HSE predicts that NiPtF6 in #148 has a calculated smallest direct band-gap energy E_g,dir of 4.33 eV. DD-RSH-CAM predicts that Mg7Si8O22(O2) in C2/m has a calculated energy gap of 9.0 eV. the study of a defect (r²SCAN, against HSE06's band edges, with one trapped carrier's self-interaction removed) predicts that a zinc atom occupying a gallium lattice site in CuBe2GaS4 in #121 has an energy of formation of the defect with the Fermi energy at the gap centre, in the growth limit that favours it of -0.39 eV. r²SCAN+rVV10 gives Lu2O2S in P-3m1 a ρ_calc of 9.04 g/cm^3, a formation energy with respect to competing phases of -105 meV per atom and a cohesive energy per atom of 7.11 eV atom⁻¹. Measurements on Lu2O2S (P-3m1) find a density of 8.9 g/cm³. r²SCAN+D4 gives Bi2AsS2 in #2 a ρ_calc of 6.67 g/cm^3 and a formation energy with respect to competing phases of 186 meV per atom. r²SCAN gives Cr3Ir7 in #11 a ΔE_f of -0.2 eV atom⁻¹. r²SCAN predicts that Zr4Rh2N in #227 has a ρ_calc of 8.16 g/cm^3, a formation energy with respect to competing phases of -4 meV per atom, a cohesive energy per atom of 6.60 eV atom⁻¹ and a density of states at the Fermi energy of 0.88 per eV per atom. r²SCAN gives ErNiSi in #62 (remark: 4f moments left out) a net spin moment of 0.0 μ_B/atom. r²SCANh predicts that CaAl2Ge2 in P-3m1 has a V/N of 22 Å3/atom. Experiment gives it a volume of 21.68 Å³/atom (293 K, diffraction). r²SCAN gives a (100) slab of Mo4N3 in #139 a workfunction of 4.0 eV. r²SCAN+rVV10 gives Sr4Zr3TiO12 in P-1 a ρ_calc of 5.39 g/cm^3, a formation energy with respect to competing phases of 15 meV per atom and a cohesive energy per atom of 6.83 eV atom⁻¹. r²SCAN predicts that a (111) slab of baddeleyite (ZrO2) has a specific surface energy of 1.4 J/m2. When ZrO2 (monoclinic, P21/c) is measured, the mean surface energy is 1.9 J/m² (surface enthalpy, derived from calorimetric data). HSE06 with spin-orbit coupling gives GaAsSe in #55 a calculated energy gap of 1.9 eV. r²SCAN predicts that a (10-11) slab of Nb2Mn3Ir in #194 has a specific surface energy of 2.5 J/m2. the study of doping limits (r²SCAN+rVV10, against HSE06's band edges) gives Ag2ZrTe3 in #12 a CBM energy minus n-type Fermi-level pinning energy of 0.29 eV and a p-type doping limit above the VBM of 0.14 eV. GGA-PBEsol gives SnV4O12 in C2/c a V/N of 12 Å3/atom. r²SCAN gives La5Cu6 in Cmmm (remark: the magnetic order is undecided) a site magnetic moment (max.) of 0.10 μ_B, a net magnetization of 0.05 T and an unsigned degree of spin polarisation at E_F of 0.00 %. HSE gives Y4Ga2O9 in #14 a calculated smallest direct band-gap energy E_g,dir of 5.33 eV and a calculated band gap in the presence of spin-orbit coupling of 5.33 eV. r²SCAN gives LaNbN2 in P63/mmc a net spin moment of 0.0 μ_B/atom. r²SCAN predicts that a (111) slab of Sc3AlO in #221 has a workfunction of 4.0 eV. r²SCAN+U gives SrNi2V2O8 in I41cd a B_0 of 99 GPa. r²SCAN, from the Fermi surface gives TiCu3Al2 in P63/mmc an average plasma frequency of 3.50 eV. r²SCAN gives Mn3Co4Ge in P4/mmm a ΔE_f of -0.2 eV atom⁻¹. HSEsol gives SrCaYBiO6 in #2 a calculated energy gap of 4.1 eV. r²SCAN+rVV10 predicts that Rb3Pt4Tl4 in I-43m has a ρ_calc of 10.26 g/cm^3, a formation energy with respect to competing phases of 6 meV per atom, a cohesive energy per atom of 3.51 eV atom⁻¹ and a density of states at the Fermi energy of 0.38 per eV per atom. r²SCAN gives Sc30Ti6N36Cl in #1 (no spin) a ΔE_f of -2.0 eV atom⁻¹. the study of a defect in DD-RSH-CAM (with r²SCAN's lattice and size correction) gives an oxygen vacancy defect in YAG (Y3Al5O12) a deepest defect level from the nearest band edge (DD-RSH-CAM) of 3.25 eV and an anion-vacancy donor transition level below E_C calculated with DD-RSH-CAM of 2.94 eV. r²SCAN predicts that a (104) slab of Rh4In3Ga in #123 has a specific surface energy of 1.3 J/m2. HSE06, as a correction to r²SCAN+rVV10 predicts that a (001) slab of Ag2Al2SeS3 in #5 (remark: from the mean of two faces 0.4 eV apart) has an ionisation energy calculated with HSE06 of 6.63 eV and an electron affinity χ of the lowest-energy surface calculated with HSE06 of 3.68 eV. r²SCAN+U ΔSCF, scaled to measurement predicts that KGd(CO3)2 in #15 has an estimated energy of the first Ce³⁺ 4f–5d absorption band of 3.49 eV. r²SCAN predicts that Sr2BiVO6 in #36 has a V/N of 17 Å3/atom. r²SCAN gives CaSc2Au3 in P4/mmm a ΔE_f of -0.8 eV atom⁻¹.